Computed values

rVV10 gives ordered Sn0.5Ge0.5S0.25Se0.75 (Pm, no. 6) a heat of formation of -0.40 eV/atom. r²SCAN+rVV10 gives ZrSn2S5Se (P3m1) a heat of formation of -0.99 eV/atom. OFR2 gives the Pd-Cu-Al compound PdCu2Al3 (P4/mmm, no. 123) a heat of formation of -0.42 eV/atom. hybrid DFT (HSE06) predicts that the Mg-Ti-In compound Mg3Ti3In2 (Amm2, no. 38) has a heat of formation of -0.03 eV/atom. DFT-PBEsol gives the zirconium niobium carbide Zr2NbC3 (I4/mmm, no. 139) a heat of formation of -0.83 eV/atom. DFT-PBEsol predicts that Ca3BiBrCl2 (P4/mmm, no. 123) has a heat of formation of -1.78 eV/atom. hybrid DFT (HSE06) gives SrGeSb2O8 (C2/m, no. 12) a heat of formation of -1.60 eV/atom. When Mg2SiO4 (Fd-3m) is measured, the formation enthalpy is -2130 kJ/mol (298.15 K). DFT (LDA) gives ringwoodite (Mg2SiO4) (remark: doubtful: it includes the strain energy of another functional's geometry) a heat of formation of -3.10 eV/atom. SCAN predicts that Ag2PbS2Te (Imm2, no. 44) (remark: doubtful: it includes the strain energy of another functional's geometry) has a heat of formation of -0.11 eV/atom. PET-OMAD-S (machine-learned potential) predicts that GaAl2N2As (P2_1, no. 4) has a heat of formation of -0.75 eV/atom. rMS-RPBEl gives the Mg-Nb-Cu-Ni compound MgNbCuNi (F-43m, no. 216) a heat of formation of -0.04 eV/atom. optB88-vdW gives the Sc-Ir-Pd compound Sc2IrPd (P4/mmm, no. 123) a heat of formation of -1.05 eV/atom. DFT (LDA) predicts that the barium lutetium copper germanide BaLuCu2Ge2 (P-3m1, no. 164) has a heat of formation of -0.57 eV/atom. AM05 predicts that the Ba-Au-Cu-Zn compound BaAuCuZn (R3m, no. 160) has a heat of formation of -0.25 eV/atom. DFT (r2SCAN) predicts that NaSrSCl (R3m, no. 160) has a heat of formation of -2.17 eV/atom. DFT (r2SCAN) predicts that the Ni-Ag-Au-In compound Ni3AgAu2In6 (R-3, no. 148) has a heat of formation of -0.16 eV/atom.